{"formula": "CaV2O6", "sg": "C2/m", "case": "+2.4% biaxial strain in the (001) plane, other dimensions held", "xc": "r2SCAN", "calculated band gap [eV]": 3.11}
{"formula": "Ga2Hf2O7", "sg": "C2/m", "xc": "PBEsol", "calculated band gap [eV]": 2.62}
{"formula": "Na3ReO4", "sg": "Imm2", "xc": "r2SCAN", "calculated band gap [eV]": 2.27}
{"formula": "orthorhombic inverse perovskite Sr3SiO", "xc": "HSE06", "calculated band gap [eV]": 0.84, "experiment": "band gap 0.84 eV (powder, diffuse reflectance)"}
{"formula": "Ti2CoAu", "sg": "P4/mmm", "xc": "HSE06", "calculated band gap [eV]": 0.00}
{"formula": "CaAu5Ge2", "sg": "Immm", "xc": "HSE06", "calculated band gap [eV]": 0.00}
{"formula": "BaSrGeS4", "sg": "P21/m", "xc": "LAK", "calculated band gap [eV]": 3.27}
{"formula": "Pb2FeTaO6", "sg": "Pmm2", "xc": "HSEsol", "remark": "not the ground state", "calculated band gap [eV]": 2.02}
{"formula": "Mn2HfTeO8", "sg": "Cmmm", "case": "spin polarisation off", "xc": "HSE06", "calculated band gap [eV]": 0.00}
{"formula": "Ba4BiI5", "sg": "Immm", "case": "under +2.25% shear between [010] and [001]", "xc": "evGW@r2SCAN", "calculated band gap [eV]": 2.78}
{"formula": "Hg3Be2Se4Te", "sg": "R3m", "xc": "HISS", "calculated band gap [eV]": 0.17}
{"formula": "MgY", "sg": "Pm-3m", "case": "on the lattice of MgLa", "xc": "BLYP", "calculated band gap [eV]": 0.00}
{"formula": "Cs4Au2AsP", "sg": "Amm2", "xc": "HSE06", "calculated band gap [eV]": 1.45}
{"formula": "BiNiO3", "sg": "R3c", "case": "+2% [0001] uniaxial strain, lateral dimensions fixed", "xc": "HSE06", "calculated band gap [eV]": 0.00, "experiment": "unstrained BiNiO3 (triclinic distorted perovskite, P-1): band gap 1.1 eV (powder, soft X-ray emission and absorption)"}
{"formula": "WIr5Al4", "sg": "P4/mmm", "xc": "HSE06", "calculated band gap [eV]": 0.00}
{"formula": "LiAgC2", "sg": "P-6m2", "case": "(0001) biaxial strain, ε∥ = +3%, ε⊥ = 0", "xc": "MN15-L", "calculated band gap [eV]": 1.83}